## Cr3Si-type Nb3Rh, +1% [110] uniaxial strain, lateral dimensions fixed
DFT-PBEsol results
theoretical band gap: 0.00 eV
expt.: unstrained Nb3Rh (Pm-3n): band gap = 0 eV (a metal, no gap)

## Rh2PtNiAl4 in R-3m, No. 166, under +1.5% shear between [1-100] and [0001]
DFT-PBEsol results
lowest optical phonon at the zone centre (negative if imaginary): 97.09 cm⁻¹

## ordered Hf0.5Ti0.5S2 in P-3m1, No. 164
r2SCAN+rVV10 results
theoretical band gap: 0.55 eV

## ScPtPd2 in P4/mmm
DFT-PBEsol results
density of states within about 0.2 eV of the Fermi level: 0.757 states/eV per atom
mean Fermi velocity: 3.596 10⁵ m/s
shear modulus (Hill average): 82.92 GPa
Young's modulus (Hill average): 216.8 GPa
elastic constant C11: 262.4 GPa
elastic constant C12: 150.0 GPa

## K2NbO3F in I4mm, No. 107
SevenNet-0 (machine-learned potential) results
volume: 16.1 Å³/atom

## LiVF6 in C2/m, No. 12, uniaxial strain ε = -1.2% along [001]
optB88-vdW results
theoretical smallest direct gap: 3.044 eV

## Sc2Ru3Ir in R-3m, No. 166
DFT-HSE06 results
bulk modulus: 218 GPa

## BeCd3Te4 in P3m1, No. 156
r2SCAN+D3(BJ)-ATM results
formation energy: -0.44 eV/atom

## GaNbO4 in F-43m, No. 216
DFT-PBEsol results
lowest optical phonon at the zone centre (negative if imaginary): 27.22 cm⁻¹
mean electronic relative permittivity: 2.460
long-wavelength refractive index (mean over directions): 1.568
birefringence (extraordinary less ordinary index): 0.000

## MoPt2 in Immm, -1.6% biaxial strain in the (100) plane
MEAM (force field) results
lowest optical phonon at the zone centre (negative if imaginary): 90.88 cm⁻¹

## Li3SbS4 in P-43m, No. 215, ε_biax = -0.5% in the (001) plane
DFT-HSE06 results
theoretical smallest direct gap: 2.438 eV

## InAl2P3 in I-4m2, +3% uniaxial strain along [001]
DFT-r2SCAN results
energy relative to the unstrained cell: 5.089 meV/atom
uniaxial stress, positive in tension: 2.560 GPa